trigonal AuInTe2 (P3m1)
functional: MACE-MPA-0 (machine-learned potential)
atomic volume: 36 A^3/atom

tetragonal lead ferrotantalate (Pb2FeTaO6) (P4/mmm)
functional: PET-OMat-S (machine-learned potential)
remark: not the ground state
polycrystalline shear modulus in the Voigt-Reuss-Hill approximation: 78.19 GPa
Young's modulus E in the Hill approximation: 201.7 GPa
elastic stiffness c11: 309.4 GPa
elastic stiffness c12: 101.0 GPa
elastic stiffness c13: 97.70 GPa
elastic stiffness c33: 237.4 GPa

trigonal Mn2ZnTe3 (P-3m1), -1% uniaxial strain along [0001]
functional: MACE-MPA-0 (machine-learned potential)
strain-induced change in total energy: 0.417 meV/atom
tension-positive uniaxial stress: -0.551 GPa

SrAg2Si2 (I4/mmm)
functional: revPBE
N(E) within ~0.2 eV of EF: 0.307 states/eV per atom

orthorhombic Sc3Ta3Al2N2 (Amm2), +3% uniaxial strain along [100], other dimensions held
functional: MACE-MPA-0 (machine-learned potential)
strain-induced change in total energy: 8.171 meV/atom
tension-positive uniaxial stress: 5.372 GPa

tetragonal strontium titanium oxide (SrTiO3) (P4mm)
functional: revPBE
lowest optical-branch frequency at the BZ center (negative for an imaginary mode): -71.05 1/cm

tetragonal MnFe3N (P4/mmm)
functional: MACE-MPA-0 (machine-learned potential)
compression modulus: 194 GPa

altaite (lead monotelluride), -1% uniaxial strain along [001]
functional: HSE06@PBE
calculated direct band gap: 1.116 eV
measured: unstrained PbTe (rocksalt, Fm-3m): smallest direct gap 0.32 eV (300 K)

orthorhombic Ag2CuIn (Pmm2)
functional: SevenNet-l3i5 (machine-learned potential)
lowest optical-branch frequency at the BZ center (negative for an imaginary mode): 59.30 1/cm

tetragonal Ba2Zr2Pt3O8 (I4/mmm)
functional: DFT (PBEsol)
E_f: -1.5 eV atom⁻¹

tetragonal erbium orthoniobate (ErNbO4) (I-4m2), +2% biaxial strain in the (001) plane
functional: hybrid DFT (HSE06)
calculated bandgap: 0.0 eV

In3AlP4 (Cm)
functional: vdW-DF-cx
atomic volume: 25 A^3/atom

orthorhombic AgInSeS (I2_12_12_1), +2% biaxial strain in the (010) plane
functional: GLLB-SC
calculated bandgap: 0.9 eV

trigonal InGaAlN3 (P3m1), +1.5% biaxial strain in the (11-20) plane
functional: SCAN
strain-induced change in total energy: 6.294 meV/atom
mean in-plane stress (negative in compression): 6.852 GPa

Ta3NbCo8 (R3m), +3% biaxial strain in the (0001) plane, other dimensions held
functional: DFT (PBE)
remark: doubtful
strain-induced change in total energy: 35.93 meV/atom

trigonal ordered HfS0.5Se1.5 (P3m1), -1% biaxial strain in the (0001) plane
functional: PBE+D3(BJ)
remark: without LO-TO splitting
maximum zone-center phonon frequency (no LO-TO splitting): 309 1/cm

WN (Fm-3m)
functional: DFT (PBE)
N(E) within ~0.2 eV of EF: 0.664 states/eV per atom
average electron speed at the Fermi level: 8.079 10⁵ m/s
E − E(I4/mmm): 409.4 meV/atom

PdSb4 (Ccce)
functional: rev-vdW-DF2
atomic volume: 25 A^3/atom

monoclinic ordered Ta0.25Nb0.75O2 (C2/m), -2% uniaxial strain along [100]
functional: DFT (PBE)
largest O–ligand distance in the first coordination shell: 2.087 angstrom
mean transverse strain ε_trans: 0.790 %

tetragonal plumbous oxide (PbO) (P4/nmm), on the lattice of SnO
functional: PBE+D3(BJ)
mean nearest-neighbor separation: 2.284 angstrom
average distance from the Pb site to its 4 nearest neighbors: 2.284 angstrom

monoclinic Pd2AuAg (C2/m)
functional: r²SCAN+SOC
remark: doubtful: it includes the strain energy of another functional's geometry
E_f: -0.1 eV atom⁻¹

monoclinic NbReGe2Si2 (Cm), -1% biaxial strain in the (001) plane
functional: MACE-MPA-0 (machine-learned potential)
atomic volume: 14 A^3/atom

trigonal Si6GeC5 (P31m), +2% biaxial strain in the (0001) plane
functional: DFT (PBE)
remark: doubtful
strain-induced change in total energy: 12.42 meV/atom

SnZn2SeTe2 (Cm)
functional: DFT (PBEsol)
atomic volume: 29 A^3/atom

loellingite iron diarsenide
functional: DFT (r2SCAN)
polycrystalline shear modulus in the Voigt-Reuss-Hill approximation: 127.0 GPa
Young's modulus E in the Hill approximation: 297.3 GPa
Poisson's ratio (Hill): 0.171
longitudinal wave velocity of the polycrystalline aggregate: 6.489 km s⁻¹
polycrystalline transverse sound velocity: 4.090 km s⁻¹

α-beryllium monoxide, +3.6% biaxial strain in the (0001) plane
functional: Tersoff (force field)
atomic volume: 8 A^3/atom
measured: unstrained BeO (P63mc): volume 6.90 Å³/atom (diffraction)

trigonal ordered W0.5Mo0.5Te2 (P3m1)
functional: DFT-LDA
remark: doubtful: it includes the strain energy of another functional's geometry
total-energy difference E − E(ordered P-3m1): 0.303 meV/atom

orthorhombic manganese disulphide (MnS2) (Pnnm), -1.5% uniaxial strain along [100]
functional: DFT (PBE)
N(E) within ~0.2 eV of EF: 0.244 states/eV per atom
highest spin magnetic moment among all atomic sites: 1.299 μB
measured: unstrained MnS2 (pyrite, Pa-3): ordered moment 5 μB (for Mn)

ZrSeTe, 2D sheet
functional: rVV10
work function Φ: 4.9 eV

tetragonal Ti5AlI2 (I4/mmm), -3% uniaxial strain along [001]
functional: DFT-LDA
atomic volume: 20 A^3/atom

Au2PbPBi (Amm2)
functional: DFT (PBEsol)
E_f: 0.3 eV atom⁻¹

orthorhombic tantalum(V) oxide (Ta2O5) (Pmmn), -1.5% uniaxial strain along [001], other dimensions held
functional: PBE0@PBE
calculated bandgap: 4.7 eV
measured: unstrained Ta2O5 (Amm2): band gap 4.0 eV (powder, diffuse reflectance)